At the evGW0@r2SCAN level, GeBi2Sb2Te7 [P-3m1, #164] shows a calculated E_g^dir of 0.703 eV.

According to HSE06 hybrid DFT, Cs4Mg2Cd2BiSb3 [Fmm2, #42] (under an applied pressure of 1.5 GPa) has a calculated E_g^dir of 0.754 eV.

At the HSEsol level, strontium hafnate [P63mc, #186] (under an applied pressure of 15 GPa) shows a calculated E_g^dir of 3.853 eV. When SrHfO3 (Pnma) is measured, the band gap is 6.1 eV (film, spectroscopic ellipsometry).

According to HSE06 hybrid DFT, MgCdZn2S4 [I-42m] (+2.25% biaxial strain in the (001) plane) has a calculated E_g^dir of 3.060 eV, a directionally averaged hole effective mass (harmonic mean) of 0.570 m₀, a strain energy E_s of 4.488 meV per atom and a mean in-plane stress σ_∥ (positive = tensile) of 1.496 GPa.

According to PBE0-1/3, CsBe4As3 (cesium beryllium arsenide) [P4/mmm, #123] has a calculated E_g^dir of 2.421 eV.

At the TPSS level, cubic double perovskite strontium aluminum tantalate (uniaxial strain ε = +2% along [110]) shows a calculated E_g^dir of 3.701 eV.

At the HSE06 hybrid DFT level, Y2NbVO8 (yttrium niobium vanadium oxide) [I-4m2, #119] ((110) biaxial strain, ε = -0.5%) shows a calculated E_g^dir of 5.054 eV, a strain energy E_s of 0.463 meV per atom and a mean in-plane stress σ_∥ (positive = tensile) of -0.949 GPa.

According to rev-vdW-DF2, HfSnS4 (hafnium tin sulfide) [P-3m1, #164] has a calculated E_g^dir of 1.630 eV.